Computed values

When NaN3 [Pnnm] is calculated with hybrid DFT (HSE06), the atomic volume is 14.4 A^3/atom.

We ran DFT (r2SCAN) on calcium iridium carbide (Ca2IrC2) [No. 62] and found that its atomic volume is 17.0 A^3/atom.

We ran r²SCAN+rVV10 on Bi2ZnTiO6 [Pm] and found that its atomic volume is 13.6 A^3/atom.

As measured, MnWO4 (P2/c) has a volume of 11.50 Å³/atom (diffraction). We ran r²SCAN+U on manganese tungstate (MnWO4) [No. 63] and found that its atomic volume is 14.3 A^3/atom.

We ran hybrid DFT (HSE06) on barium thorium hafnium oxide (Ba2ThHfO6) [No. 12] and found that its atomic volume is 16.3 A^3/atom.

When CeB12 [Fm-3m] is calculated with DFT (r2SCAN), the atomic volume is 8.2 A^3/atom.

As measured, NaNbO3 (Pbcm) has a volume of 11.88 Å³/atom (diffraction). When sodium niobate (NaNbO3) [No. 167] is calculated with DFT-PBE, the atomic volume is 12.2 A^3/atom.

We ran DFT-PBE on uranium titanium antimonide (U3TiSb5) [No. 193] and found that its atomic volume is 24.7 A^3/atom.